Calculated properties

PBEsol run on Au3Cu, slab model of the (111) surface, ~9 Å thick, outermost Au replaced by Ni finished: work function φ = 4.96 eV
PBEsol run on 2H-BaMnO3 (space group P63/mmc, no. 194), (11-20) facet, t_film = 11.5 Å (remark: not the ground state; doubtful: it includes the strain energy of another functional's geometry) finished: surface energy γ = 0.91 J m⁻²
LDA (VWN) run on CoNiCd2Sb8 (space group P-1, no. 2) finished: density of electronic states g(E) within roughly 0.4 eV on either side of the Fermi level = 0.622 states/eV per atom
PBEsol run on Heusler Co2MnSi, (110) facet, t_film = 5.9 Å finished: density of electronic states g(E) within roughly 0.2 eV on either side of the Fermi level = 0.840 states/eV per atom, electron spin polarization in an energy window around E_F = 13.21 %, largest on-site spin moment = 3.206 Bohr magnetons
PBE run on Ta3Nb3As2P4 (space group Cm, no. 8), hafnium on the tantalum site (site 2 of 3), 16.7% Hf doping finished: density of electronic states g(E) within roughly 0.4 eV on either side of the Fermi level = 0.289 states/eV per atom
HSEsol run on KNbO3 (space group Pm, no. 6), neutral niobium vacancy, 30-atom supercell finished: computed largest energy gap near the Fermi level = 1.561 eV, computed HOMO-LUMO gap = 1.172 eV, net spin magnetisation per cell = 3 Bohr magnetons, largest on-site spin moment = 0.624 Bohr magnetons
r2SCAN run on η2-AlCu, neutral copper antisite on the aluminum site (next to 5 Al and 6 Cu), 30-atom supercell finished: density of electronic states g(E) within roughly 0.4 eV on either side of the Fermi level = 0.204 states/eV per atom
PBE0@PBE run on Al4SbP3 (space group P-43m) finished: computed band gap = 1.79 eV
PBE run on As2Se3, neutral As vacancy (3-fold site) in a sheet, 30-atom cell, Se-rich finished: ΔE_f = 1.69 eV
r2SCAN run on YAl4N5 (space group C2/m, no. 12), (100) facet, t_film = 8.7 Å finished: electron affinity (EA) = 4.90 eV
r2SCAN run on antifluorite Li2Se (space group Fm-3m), Cl substituting for Se, 1 in 16 (remark: doubtful) finished: net spin magnetisation per cell = 0.075 Bohr magnetons, largest on-site spin moment = 0.001 Bohr magnetons
PET-MAD-S 1.6 (machine-learned potential) run on Y2Sc2InN5 (space group I4/mmm, no. 139), (110) facet, t_film = 7.1 Å finished: surface energy γ = 1.10 J m⁻²
PBEsol run on IrCoNiSi6 (space group I4mm), (100) surface, 3.8 Å film finished: density of electronic states g(E) within roughly 0.2 eV on either side of the Fermi level = 0.424 states/eV per atom
PBE run on HfTiSi2 (space group Pmc21, no. 26), (010) facet, t_film = 5.1 Å finished: work function φ = 4.12 eV
rev-vdW-DF2 run on orthorhombic GeS, 2D sheet, 2L finished: E_vac − E_VBM = 5.09 eV [measured: GeS (orthorhombic layered, Pnma): ionisation energy = 5.74 eV (XPS)]
AM05 run on ZrTiO4 (space group P21/m, no. 11), (010) facet, t_film = 7.7 Å finished: E_vac − E_VBM = 7.21 eV
PBE run on Co3O4 (space group Fd-3m), neutral B interstitial, 28-atom cell, Co-rich (remark: doubtful) finished: ΔE_f = 2.04 eV
PBEsol run on Ga3AlSb4 (space group Cm, no. 8), (010) facet, t_film = 10.8 Å finished: average nearest-neighbor distance = 2.640 Å, slab thickness d between the centres of the outermost atoms = 9.257 Å, minimum interatomic distance = 2.616 Å
LDA run on WGeSi (space group I4mm, no. 107), indium on the silicon site, 1 of 9 replaced finished: density of electronic states g(E) within roughly 0.4 eV on either side of the Fermi level = 0.227 states/eV per atom
PBEsol run on TiO2 (space group Imma, no. 74), neutral titanium vacancy, +3% biaxial strain in the (100) plane, 30-atom supercell finished: average outward breathing displacement of the defect's nearest neighbours = 0.235 Å, largest displacement of a host atom = 0.538 Å
LDA run on TaMoN2 (space group Pmm2), O substituting for N (next to 2 Mo and 4 Ta), 25% O finished: density of electronic states g(E) within roughly 0.4 eV on either side of the Fermi level = 0.488 states/eV per atom
r²SCAN+rVV10 run on Bi2S3 (space group R-3m, no. 166), 2D sheet, 2L finished: computed minimum vertical band gap = 1.101 eV [measured: Bi2S3 (Pnma): smallest direct gap = 1.7 eV (electrodeposited film)]
PBE+D3(BJ) run on Ta2SeS3 (space group P3m1, no. 156) finished: average volume per atom = 19.1 Å3/atom
PET-MAD-S 1.6 (machine-learned potential) run on ZnSnCTe (space group R3m, no. 160), (11-20) facet, t_film = 3.8 Å finished: surface energy γ = 0.22 J m⁻²
LDA run on Ni2MnIn (space group Fm-3m), (110) surface, 4.3 Å film finished: density of electronic states g(E) within roughly 0.2 eV on either side of the Fermi level = 0.805 states/eV per atom, electron spin polarization in an energy window around E_F = -9.66 %, largest on-site spin moment = 3.540 Bohr magnetons
r2SCAN run on InSe (space group R3m, no. 160), 2D sheet, 2L finished: E_vac − E_VBM = 5.92 eV
PBE+D3(BJ) run on CuO, sheet finished: work function φ = 4.78 eV
HSE06@PBE run on wurtzite MgTe (space group P63mc, no. 186) finished: computed minimum vertical band gap = 3.276 eV [measured: band gap = 3.49 eV (β, wurtzite, direct)]
PBE run on 4H-SiC (space group P63mc, no. 186), (10-10) facet, H-terminated 8.0 Å slab finished: E_vac − E_VBM = 5.02 eV
PBE run on MoGe2, slab model of the (001) surface, ~12 Å thick, outermost Ge replaced by As finished: average nearest-neighbor distance = 2.711 Å, thickness between the outermost atoms = 11.08 Å, nearest-neighbour separation between a substitutional atom and the host film = 2.715 Å
PBE run on polar orthorhombic ZrO2, niobium on the zirconium site, 25% Nb doping finished: net spin magnetisation per cell = 1 Bohr magnetons, largest on-site spin moment = 0.394 Bohr magnetons
PBEsol run on CoNi2Si6 (space group P-3m1), (11-20) surface, 3.8 Å film finished: density of electronic states g(E) within roughly 0.2 eV on either side of the Fermi level = 0.426 states/eV per atom